Calculated properties

Experiment gives MgSiAs2 (I-42d) an optical gap of 1.83 eV (at an unstated temperature).
Task: estimate the DD-RSH-CAM with spin-orbit coupling result for chalcopyrite MgSiAs<sub>2</sub> (I-42d).
Answer: theoretical band gap 1.9 eV

Task: estimate the r²SCAN result for the cobalt tantalum telluride CoTaTe<sub>3</sub> (P2<sub>1</sub>/m).
Answer: theoretical band gap 0.0 eV

Task: estimate the HSEsol result for the rubidium tin arsenide RbSn<sub>3</sub>As<sub>3</sub> (Pnma).
Answer: theoretical band gap 1.1 eV

Q: What does evGW0 give for the titanium niobium oxide TiNb<sub>3</sub>O<sub>6</sub> (R-3)?
A: The theoretical band gap is 1.4 eV.

Q: What does HSE06 give for the cesium magnesium telluride Cs<sub>2</sub>Mg<sub>2</sub>Te<sub>3</sub> (C2/m)?
A: The theoretical band gap is 2.5 eV.

Task: estimate the G0W0 with spin-orbit coupling result for chalcopyrite SnMgAs<sub>2</sub> (I-42d).
Answer: theoretical band gap 1.4 eV

Task: estimate the GW (G0W0 from r2SCAN) result for the hafnium zirconium oxide HfZrO<sub>4</sub> (P-4m2) (start: r²SCAN).
Answer: theoretical band gap 6.4 eV

Task: estimate the HSE06 result for SnCdSbP (I2<sub>1</sub>2<sub>1</sub>2<sub>1</sub>).
Answer: theoretical band gap 0.4 eV